With PBEsol, we obtain for HfO2 (space group P42/nmc) (-1.5% uniaxial strain along [001]) a V/N of 10.7 Å³ per atom. When unstrained HfO2 (P21/c) is measured, the volume is 11.53 Å³/atom (diffraction).
Calculations on PdPt2Ni9 (space group P4/mmm) with PBE yield a V/N of 12.2 Å³ per atom.
Calculations on Ge$_{8}$STe$_{7}$ (space group Pmmm) with optB88-vdW yield a V/N of 27.4 Å³ per atom.
With PBEsol, we obtain for Co$_{6}$HgSn (space group R$\bar{3}$m) a total magnetic moment per atom of 1.05 Bohr magnetons per atom.
Calculations on Li$_{4}$NiF$_{7}$ (space group F$\bar{4}$3m) with PBE yield a softest optical mode frequency at q = 0 (negative if unstable) of -194.2 cm-1.
Calculations on LaFeAl$_{2}$O$_{6}$ (space group I$\bar{4}$2m) with PBE (remark: not the ground state) yield a total magnetic moment per atom of 0.50 Bohr magnetons per atom.
With r2SCAN+rVV10, we obtain for Mo$_{2}$Se$_{3}$Te (space group P$\bar{3}$m1) (remark: doubtful: it includes the strain energy of another functional's geometry) an E − E(P3m1 order, 6% unlike pairs) of 1.136 meV per atom.
With TASK, we obtain for B$_{3}$Sb$_{2}$As (space group Imm2) (+1.5% biaxial strain in the (001) plane) a hole eff. mass (directional harmonic avg.) of 0.182 mₑ.